First-principles data

With MACE-MPA-0 (machine-learned potential), we obtain for α-Fe2O3 [R-3c] (at 2.5 GPa) an atomic volume of 11 Å³ per atom. In experiments on Fe2O3 (R-3c) at ambient pressure, the volume is 10.04 Å³/atom (diffraction).